Formula	Symmetry	Case	Theory	Calculated band gap [eV]	measured
CaSrZr2O6	Cmmm, no. 65	-	DFT-PBE	3.26	-
wurtzite CuCl	P63mc	-	r²SCAN0	3.33	CuCl (γ, F-43m): band gap 3.39 eV
Mn6Pt5Ni	Pmmm, no. 47	-	SCAN	0.00	-
Ba2ZrTiO6	P4/mmm, no. 123	-	DFT (LDA)	1.72	Ba2ZrTiO6 (alloy, Pm-3m): band gap 3.3 eV (diffuse reflectance)
ZnO	P42/mnm	-	GW (G0W0 from PBE)	1.92	ZnO (P63mc): band gap 3.4 eV (298 K)
VFe	Pm-3m	-1.5% biaxial strain in the (001) plane, other dimensions held	DFT-PBEsol	0.00	-
Cu2O	Pn-3m	+1% biaxial strain in the (111) plane	PBE0	2.71	unstrained Cu2O (Pn-3m): band gap 2.0 eV (0 K)
ordered MgS0.5Te0.5	P3m1, no. 156	-	GW (G0W0 from PBE)	2.88	-